Computed values

According to DFT-LDA, the (100) surface of orthorhombic ZrMoGe [Pnma] (14.0 Å thick film) has a calculated energy band gap of 0.00 eV.
At the HSE06 hybrid DFT level, the (010) surface of monoclinic CsPdBr3 [C2/m] (21.4 Å thick film) shows a calculated energy band gap of 2.75 eV.
At the HSE06 hybrid DFT level, the (100) surface of Au3AgIn5 [I-4m2] (9.2 Å film) shows a calculated energy band gap of 0.00 eV.
At the HSE06+D3(BJ) level, WCl4 [C2/m] shows a calculated energy band gap of 1.11 eV.
At the HSEsol level, the (100) surface of AgSO4 [I-4] (5.9 Å film) shows a calculated energy band gap of 0.00 eV.
According to HSE12, the (001) surface of tetragonal Pb2SeTe [P4/nmm] (12.6 Å thick film) has a calculated energy band gap of 1.26 eV. Experiment gives bulk PbSe0.5Te0.5 (alloy, Fm-3m) a band gap of 0.3 eV (300 K, optical gap).
At the HISS level, a two-dimensional structure of monoclinic PtS2Cl2 [C2/m] (1-layer-thick film) shows a calculated energy band gap of 1.79 eV.
According to r2SCAN+D3(BJ), the (001) surface of scheelite YNbO4 (5.4 Å thick film) has a calculated energy band gap of 4.75 eV. As measured, bulk YNbO4 (C2/c) has an optical gap of 4.4 eV (luminescence excitation spectrum).
According to DFT (PBEsol), the (110) surface of tetragonal Ag5Al2 [I4/mmm] (4.3 Å thick film) has a calculated energy band gap of 0.00 eV.
At the TM level, the (001) surface of tetragonal InSn2 [I4/mmm] (7.4 Å thick film) shows a calculated energy band gap of 0.00 eV.
According to HSE06 hybrid DFT, tetragonal Zr3Au2In [P4/mmm] has a calculated energy band gap of 0.00 eV.
According to PBEsol+D3, the (010) surface of orthorhombic AgInSe2 (8.5 Å thick film) has a calculated energy band gap of 1.02 eV. In experiments on bulk AgInSe2 (chalcopyrite, I-42d), the band gap is 1.24 eV.
According to optB86b-vdW, the (100) surface of tetragonal Pt2CuGa [I4/mmm] (9.9 Å thick film) has a calculated energy band gap of 0.00 eV.
At the r2SCAN meta-GGA level, CuGa2Te4 [I-42m] shows a calculated energy band gap of 0.00 eV.
At the DD-r2SCANH level, monoclinic Ba2Cd2P2BrCl [Pm] shows a calculated energy band gap of 2.31 eV.
According to HSE06 hybrid DFT, the (110) surface of Ti4AlSb [C2/m] (10.2 Å film) has a calculated energy band gap of 0.00 eV.
According to DFT (PBEsol), the (100) surface of tetragonal Fe4RhPd4 [I4/mmm] (7.9 Å thick film) has a calculated energy band gap of 0.00 eV.
According to HSE06 hybrid DFT, the (010) surface of MgHg2S3 [Imm2] (12.3 Å film) has a calculated energy band gap of 2.02 eV.
At the r2SCAN meta-GGA level, the (110) surface of Y2IrIn [P4/mmm] (12.1 Å film) shows a calculated energy band gap of 0.00 eV.
According to DFT (PBEsol), the (0001) surface of hexagonal VRh3 [P63/mmc] (6.4 Å thick film) has a calculated energy band gap of 0.00 eV.
At the DFT (PBEsol) level, the (110) surface of tetragonal Sc4TiIr5 [P4/mmm] (8.7 Å thick film) shows a calculated energy band gap of 0.00 eV.
At the HSE06 hybrid DFT level, a (110) surface slab of Sc2PtPd (ca. 9 Å thick, outermost palladium exchanged for lithium) shows a calculated energy band gap of 0.00 eV.
According to DFT-LDA, AgCu2Al4 [Fmm2] has a calculated energy band gap of 0.00 eV.
At the DFT (PBEsol) level, the (11-20) surface of LiDySe2 [R-3m] (4.0 Å film) (remark: doubtful: the gap is so narrow that the bands may be crossed or inverted) shows a calculated energy band gap of 0.03 eV.
At the HSE06 hybrid DFT level, monoclinic Pd8TeSe [C2] shows a calculated energy band gap of 0.00 eV.
According to rVV10, the (100) surface of tetragonal BaCuSi [P4/nmm] (6.2 Å thick film) has a calculated energy band gap of 0.00 eV.
According to HSEsol, the (11-20) surface of rhombohedral LaAu4AgGa2 [R-3m] (4.4 Å thick film) has a calculated energy band gap of 0.00 eV.
At the HSE06 hybrid DFT level, a (110) film of MgMnRhPt (about 9 Å thick, with Cd for the outermost Mg) shows a calculated energy band gap of 0.00 eV.
At the DFT (PBEsol) level, the (11-20) surface of trigonal CuSnSb [P3m1] (4.0 Å thick film) shows a calculated energy band gap of 0.00 eV.
According to HSE06+D3(BJ), SbAt3 [R-3] has a calculated energy band gap of 1.93 eV.
According to HSE06 hybrid DFT, the (101) surface of tetragonal Sc5Pd4Al [P4/mmm] (9.7 Å thick film) has a calculated energy band gap of 0.00 eV.
At the HSE06 hybrid DFT level, the (100) surface of orthorhombic Co3Si [Cmcm] (9.3 Å thick film) shows a calculated energy band gap of 0.00 eV. When bulk Co3Si (phase not stated) is measured, the band gap is 0 eV (metallic, no gap).